Computed values

1. Ti3NbCo2 [P4/mmm]: DFT-LDA ΔE_f -0.3 eV per atom
2. orthorhombic GeI3F [Pnma], at 4.5 GPa: r²SCAN+D3(BJ) m_e* 0.61 m_0
3. tetragonal Cs2NiBrCl5 [I4mm], +2.4% biaxial strain in the (001) plane, other dimensions held: r2SCAN meta-GGA E(ε) − E(0) 2.036 meV atom⁻¹, average of the two in-plane principal stresses (tension taken as positive) 0.622 GPa
4. triclinic C4H5BrClN3 [P-1], +3% biaxial strain in the (001) plane: HISS computed direct band gap 4.092 eV, directional harmonic mean hole mass ⟨1/m_h*⟩⁻¹ 2.332 m_0
5. tetragonal Ni9AlSn2 [I4/mmm], I4/mmm order with 67% unlike pairs: PET-OMat-S (machine-learned potential) bulk modulus B 168 GPa
6. tetragonal PtPd3Ni4 [I4/mmm]: vdW-DF-cx electronic density of states near the Fermi level (within about 0.2 eV) 1.597 states/eV per atom, spin polarization P close to the Fermi level -69.75 %, maximum local spin moment 0.758 μB
7. tetragonal Co2NiSn [P4/mmm]: HSE06 hybrid DFT magnetic moment per atom 0.8 μB/atom
8. orthorhombic GeSi6C [Amm2]: DFT (PBEsol) electronic density of states near the Fermi level (within about 0.2 eV) 0.129 states/eV per atom
9. PtRuF6 [P312]: r2SCAN meta-GGA average volume per atom 12 Å³/atom
10. W3C [Pnma]: r2SCAN meta-GGA ΔE_f 0.2 eV per atom
11. hexagonal RhAl3 [P6_3/mmc]: PBEsol+DMFT computed E_gap 0.0 eV
12. rhombohedral carbonyl sulphide (COS) [R3m], -1% biaxial strain in the (10-10) plane: r²SCAN+D3(BJ) average volume per atom 21 Å³/atom
13. X2-Sc2SiO5 [C2/c], +1.5% biaxial strain in the (001) plane, other dimensions held: r2SCAN meta-GGA E(ε) − E(0) 5.579 meV atom⁻¹, average of the two in-plane principal stresses (tension taken as positive) 5.394 GPa
14. Y2Zn2Cd [P4/mbm]: DFT (PBEsol) (remark: doubtful) electronic density of states near the Fermi level (within about 0.2 eV) 0.896 states/eV per atom
15. orthorhombic Hg3MgS2Se2 [Cmm2]: B1WC computed E_gap 0.9 eV
16. TiIrGe [P-6m2]: PET-OMat-S (machine-learned potential) bulk modulus B 183 GPa
17. monoclinic Ba2BiTaO6, +1.5% biaxial strain in the (010) plane: CAM-B3LYP computed E_gap 6.4 eV [expt.: Ba2BiTaO6 (R-3): band gap = 3.2 eV (film, 40 nm, optical absorption)]
18. PtPdSi [Pnma]: PET-OMAD-S (machine-learned potential) bulk modulus B 205 GPa
19. monoclinic LaY2Sc3O9 [Cm], on the lattice of LaY2Lu3O9: DFT (PBEsol) m_e* 1.14 m_0
20. trigonal TiSnPtSe6 [P312], at 6 GPa: r²SCAN+rVV10 average volume per atom 21 Å³/atom
21. monoclinic C4Cl6Ge2O4Ru [P2_1/c], at 1 GPa: HSE06+D3 computed E_gap 4.4 eV
22. monoclinic silver tantalate (AgTaO3) [C2/m], at 1.5 GPa: r²SCAN-L computed direct band gap 2.232 eV
23. Ba2MoWO6 [Fm-3m]: HSE06 hybrid DFT computed E_gap 0.0 eV
24. tetragonal SrAgGe3 [I4mm]: HSE06 hybrid DFT bulk modulus B 62 GPa